Calculated properties

| Crystal | Symmetry | System | lab value | Functional | Remark | ΔE$_f$ [eV atom⁻¹] |
|---|---|---|---|---|---|---|
| orthorhombic Cu$_2$GeS$_2$Se | Imm2 | - | - | r2SCAN+D3(BJ) | doubtful: it includes the strain energy of another functional's geometry | -0.4 |
| Sc2HfP2 | P4/mbm | - | - | PBEsol | - | -1.3 |
| TiIn2 | Cmmm | - | - | PBEsol | - | -0.1 |
| cubic Au$_4$GeSb$_3$ | Pm-3m | - | - | PBEsol | - | 0.0 |
| cubic IrW$_3$ | Pm-3n | - | - | LAK | - | 0.0 |
| tetragonal Pd$_5$Fe$_4$ | I4/mmm | - | - | MS1 | doubtful: it includes the strain energy of another functional's geometry | -0.1 |
| Ti2CoIr3 | R-3m | - | - | r2SCAN | - | -0.4 |
| cubic AcOH | F-43m | - | - | MACE-MPA-0 (machine-learned potential) | - | -2.2 |
| monoclinic MoBa$_3$O$_6$ | C2/m | - | - | PBEsol | - | -2.6 |
| Sc2PdCu2 | P4/mbm | - | - | PET-OMat-S (machine-learned potential) | - | -0.4 |
| orthorhombic Al$_4$In$_4$N$_2$AsP$_5$ | Imm2 | - | - | mBEEF | doubtful: it includes the strain energy of another functional's geometry | -0.4 |
| rhombohedral AlCuNi$_2$ | R-3m | - | AlCuNi2 (alloy, Pm-3m): formation enthalpy = -155.6 kJ/mol, or -0.4032 eV/atom (high-temperature direct reaction calorimetry) | r2SCAN | - | -0.1 |
| monoclinic Sn$_8$PdCuLa$_4$ | Cm | - | - | vdW-DF2 | doubtful: it includes the strain energy of another functional's geometry | -0.4 |
| orthorhombic PdCa$_4$N$_2$ | Cmcm | - | - | PBEsol | - | -0.7 |
| monoclinic AgPt$_4$ | C2/m | - | - | vdW-DF-cx | doubtful: it includes the strain energy of another functional's geometry | 0.0 |
| monoclinic Y$_3$CaLi$_2$S$_6$ | C2/m | - | - | PET-OMat-S (machine-learned potential) | - | -2.0 |
| orthorhombic Au$_2$Ca$_2$Ba | Cmc2$_1$ | - | - | PBEsol | - | -0.6 |
| monoclinic Al$_2$Ga$_3$AsP$_3$Sb | C2 | - | - | r2SCAN | - | -0.5 |
| monoclinic Al$_3$Sc$_2$YN$_6$ | P2/m | - | - | LDA | doubtful: it includes the strain energy of another functional's geometry | -1.6 |
| IrRhSn | Pnma | - | - | HSE06 | - | -0.3 |
| monoclinic BiSnSbTe$_4$ | P2/m | atomically thin sheet, 1 layer | - | SG4 | doubtful: it includes the strain energy of another functional's geometry | -0.2 |
| tetragonal Ag$_2$CaSrF$_8$ | I422 | - | - | SevenNet-l3i5 (machine-learned potential) | - | -2.6 |
| rhombohedral PdPt$_2$Ca$_3$Sr | R3m | - | - | r2SCAN+SOC | - | -0.8 |
| monoclinic Cu$_3$Sc$_3$Se$_4$S$_2$ | Cm | - | - | LDA | doubtful: it includes the strain energy of another functional's geometry | -1.2 |